Li$_2$CdGeO$_4$ (space group Pmn2$_1$) / r²SCAN / static dielectric constant: 7
LiCuH$_3$ (space group Pm$\bar{3}$m) / linear response in PBEsol / electron-phonon coupling strength: 0.77
KPtCd4As2 (space group R-3m) / r²SCAN / mass density: 6.79 g/cm3 / signed distance to the hull of all other phases (positive above): 49 meV per atom / cohesive energy (E$_{coh}$): 2.44 eV atom⁻¹ / N(E$_F$): 0.18 per eV per atom
CaNb$_2$AlC$_2$ (space group P6$_3$/mmc) / a learned potential, on a structure that the potential relaxed and DFT didn't / volume after relaxation with a machine-learning interatomic potential instead of DFT: 15.04 Å3/atom / energy of formation ΔE$_f$ from a machine-learned interatomic potential at the geometry optimized with that potential rather than DFT: -0.259 eV atom⁻¹ / machine-learned force field energy above the hull of competing phases (MLFF-optimised geometry, not optimised by DFT): 301 meV per atom
ScZrTe$_2$ (space group P$\bar{6}$m2) / GGA-PBEsol / formation energy: -1.1 eV atom⁻¹
inverse Heusler Fe$_2$RuGe / r²SCAN / mass density: 9.39 g/cm3 / signed distance to the hull of all other phases (positive above): 57 meV per atom / cohesive energy (E$_{coh}$): 4.99 eV atom⁻¹ / N(E$_F$): 0.57 per eV per atom
K$_2$PbBe$_2$F$_8$ (space group R$\bar{3}$m) / r²SCAN / ω$_{max}$(Γ) without LO-TO splitting: 857 cm^-1
BaMn2As2 (space group I4/mmm) / r2SCAN+rVV10 / max. atomic moment: 3.90 μB / magnetization: 0.00 T / energy gain of the FM state over the most stable alternative spin configuration: -451 meV per magnetic atom; vs measured: ordered moment 3.88 μB (tetragonal ThCr2Si2-type, for Mn, 10 K, neutron powder diffraction)